{"formula": "1T-HfSe2", "sg": "P-3m1", "case": "sheet, 4 layers", "xc": "PBE", "electron affinity [eV]": 5.05}
{"formula": "Bi₂S₃", "sg": "R3̄m, no. 166", "case": "two-dimensional (2D) nanosheet, number of layers: 2", "xc": "LDA", "electron affinity [eV]": 5.64}
{"formula": "NaLiH₄N₂", "sg": "Fdd2, no. 43", "case": "(010) face, 10.5 Å thick", "xc": "PBEsol+D3(BJ)", "electron affinity [eV]": 1.66}
{"formula": "BaSeS", "sg": "Cc", "case": "(010) surface, 9.6 Å film", "xc": "PBE+D3", "electron affinity [eV]": 2.94}
{"formula": "B4 ZnO", "case": "(101̄0) face, 5.7 Å thick", "experimental value": "electron affinity = 4.6 eV (single crystal, (10-10) face, sputtered and annealed, extrapolated to time zero after annealing, ARUPS)", "xc": "PBE0@PBE", "electron affinity [eV]": 4.09}
{"formula": "BAs", "sg": "P6₃/mmc, no. 194", "case": "two-dimensional (2D) nanosheet, 1L nanosheet", "xc": "LDA", "electron affinity [eV]": 4.38}
{"formula": "AlBN₂", "sg": "Cm, no. 8", "case": "(010) face, 5.3 Å thick", "xc": "PBE", "electron affinity [eV]": 3.01}
{"formula": "CrI₃", "case": "two-dimensional (2D) nanosheet", "xc": "r2SCAN", "electron affinity [eV]": 4.64}
{"formula": "Te₈S", "sg": "C2, no. 5", "case": "(100) face, 7.4 Å thick", "xc": "PBEsol", "electron affinity [eV]": 4.06}
{"formula": "AlN", "sg": "Fm-3m", "case": "(110) surface, 12.9 Å film", "experimental value": "AlN (phase not stated): electron affinity = 1.9 eV (clean surface, approximate)", "xc": "PBE", "electron affinity [eV]": 3.41}
{"formula": "In₂SbBi", "sg": "R3m, no. 160", "case": "(112̄0) face, 9.5 Å thick", "xc": "LAK", "electron affinity [eV]": 3.86}
{"formula": "BaAg2TiS4", "sg": "I222", "case": "(010) surface, 7.0 Å film", "xc": "r2SCAN", "electron affinity [eV]": 4.33}
{"formula": "CuPt-ordered InP₀.₅As₀.₅", "case": "(112̄0) face, 8.4 Å thick", "xc": "HSE06", "electron affinity [eV]": 3.66}
{"formula": "SnS₂", "sg": "Fd3̄m, no. 227", "case": "(001) face, 5.2 Å thick", "experimental value": "SnS2 (2H polytype, hexagonal layered, P-3m1): electron affinity = 4.16 eV (single crystal, (001) face, 300 K, IPES and XPS secondary electron cut-off)", "xc": "HSE06@PBE", "electron affinity [eV]": 4.32}
{"formula": "GeBi2S2Te2", "sg": "R-3m", "case": "(10-11) surface, 10.6 Å film", "xc": "PBE", "electron affinity [eV]": 4.65}
{"formula": "Sb2Te3", "sg": "Pnma", "case": "sheet, 1 layer", "xc": "revPBE+D3(BJ)", "electron affinity [eV]": 3.79}
{"formula": "InAlGa₂S₆", "sg": "Cm, no. 8", "case": "(010) face, 3.7 Å thick", "xc": "PW91", "electron affinity [eV]": 3.94}
{"formula": "rock-salt PbTe", "case": "(110) face, 9.1 Å thick", "experimental value": "PbTe (cubic, Fm-3m): electron affinity = 4.6 eV (298 K)", "xc": "HSE03", "electron affinity [eV]": 3.75}
{"formula": "HfZrSnSe₂S₄", "case": "two-dimensional (2D) nanosheet", "xc": "r2SCAN", "remark": "doubtful", "electron affinity [eV]": 5.33}
{"formula": "ordered Sb₂S₁.₅Se₁.₅", "case": "two-dimensional (2D) nanosheet", "xc": "LDA", "electron affinity [eV]": 4.74}
{"formula": "rock-salt BaSe", "sg": "Fm3̄m, no. 225", "case": "(001) face, 9.9 Å thick", "experimental value": "BaSe (cubic, Fm-3m): electron affinity = 0.95 eV (298 K)", "xc": "HSE06+D3(BJ)", "electron affinity [eV]": 2.03}
{"formula": "ordered Sn₀.₅Si₀.₅O₂", "sg": "Cmmm, no. 65", "case": "(010) face, 9.7 Å thick", "xc": "PBE0@PBE", "electron affinity [eV]": 4.91}
{"formula": "1T-HfS₂", "case": "two-dimensional (2D) nanosheet, 1L nanosheet", "xc": "LDA", "electron affinity [eV]": 5.43}
{"formula": "InGa₂P₂As", "sg": "Cm, no. 8", "case": "(010) face, 6.0 Å thick", "xc": "vdW-DF", "electron affinity [eV]": 4.64}
{"formula": "SrTe", "case": "film with its surfaces parallel to the (110) planes, ca. 9 Å thick, outermost strontium exchanged for barium", "xc": "HSE06", "electron affinity [eV]": 2.12}
{"formula": "GaAl₂P₃", "sg": "P3m1, no. 156", "case": "(112̄0) face, 7.7 Å thick", "xc": "optB88-vdW", "electron affinity [eV]": 4.38}
{"formula": "InI", "sg": "Cmcm", "case": "(010) surface, 18.7 Å film", "xc": "LDA", "electron affinity [eV]": 3.56}
{"formula": "Ga4AlPAs4", "sg": "I-4m2", "case": "(100) surface, 8.0 Å film", "xc": "PBE+D3", "electron affinity [eV]": 3.83}
{"formula": "baddeleyite-type TaNO", "case": "(010) face, 5.1 Å thick", "xc": "PBE", "electron affinity [eV]": 2.64}
{"formula": "ordered Hf₀.₇₅Ti₀.₂₅S₂", "sg": "P3̄m1, no. 164", "case": "two-dimensional (2D) nanosheet, number of layers: 2", "xc": "LDA", "electron affinity [eV]": 5.83}
{"formula": "ordered In₀.₅Ga₀.₅Se", "sg": "P3m1, no. 156", "case": "two-dimensional (2D) nanosheet, number of layers: 2", "xc": "r2SCAN+D3(BJ)", "remark": "doubtful", "electron affinity [eV]": 4.59}
{"formula": "WTeS", "sg": "C2/m, no. 12", "case": "two-dimensional (2D) nanosheet, number of layers: 2", "xc": "PBE+D3(BJ)", "electron affinity [eV]": 3.69}